Simulation summary

1. triclinic Cu2Ga3Al3TeS9 (P1): hybrid DFT (HSE06) computed least direct gap 2.89 eV, computed band gap with spin-orbit coupling 2.86 eV
2. orthorhombic KBaSrYTi4O12 (Amm2): hybrid DFT (HSE06) computed least direct gap 3.89 eV, computed band gap with spin-orbit coupling 3.88 eV, density 4.79 g/cm³, energy above competing phases 23 meV/atom
3. hexagonal RbAlTiO4 (P6_3): r2SCAN+rVV10 computed least direct gap 5.02 eV
4. CeHf2ON3 (Pnma): hybrid DFT (HSE06) computed least direct gap 1.32 eV, computed band gap with spin-orbit coupling 1.27 eV
5. tetragonal SrY2Ge4O12 (P4/nbm): hybrid DFT (HSE06) computed least direct gap 5.26 eV, computed band gap with spin-orbit coupling 5.24 eV
6. orthorhombic BaBiInS4 (Pnma): hybrid DFT (HSE06) computed least direct gap 2.46 eV, computed band gap with spin-orbit coupling 1.80 eV
7. CaAl2Te4 (I422): hybrid DFT (HSE06) computed least direct gap 2.17 eV
8. monoclinic ordered In0.2Al0.8N (P2_1): hybrid DFT (HSE06) computed least direct gap 4.17 eV [observed: In0.2Al0.8N (alloy, P63mc): band gap 4.24 eV (film, along c, 300 K, spectroscopic ellipsometry)]
9. monoclinic Cs4NiPtAs4 (C2/m): hybrid DFT (HSE06) computed least direct gap 1.79 eV, computed band gap with spin-orbit coupling 1.53 eV, density 5.34 g/cm³, energy above competing phases -3 meV/atom
10. rhombohedral Gd3InO6 (R-3): hybrid DFT (HSE06) computed least direct gap 5.21 eV, computed band gap with spin-orbit coupling 4.97 eV
11. trigonal LiSbTe2 (P-3m1): hybrid DFT (HSE06) computed least direct gap 1.19 eV, computed band gap with spin-orbit coupling 0.72 eV
12. monoclinic SrSc2Se4 (P2/m): HSEsol computed least direct gap 1.48 eV, density 4.44 g/cm³, energy above competing phases 34 meV/atom
13. triclinic Al3TeSeS (P1): HSEsol computed least direct gap 2.15 eV, computed band gap with spin-orbit coupling 2.04 eV, density 3.35 g/cm³, energy above competing phases 30 meV/atom
14. tetragonal Ta2Ir2GeSi (P-4m2): hybrid DFT (HSE06) computed least direct gap 1.85 eV, computed band gap with spin-orbit coupling 1.43 eV
15. tetragonal ZnSb2O6 (P4_2/mnm): hybrid DFT (HSE06) computed least direct gap 2.85 eV, density 6.62 g/cm³ [observed: band gap 3.35 eV (powder, UV-vis diffuse reflectance), density 6.75 g/cm³ (tetragonal, C4 type)]
16. monoclinic W4O11 (P2/c): hybrid DFT (HSE06) computed least direct gap 0.78 eV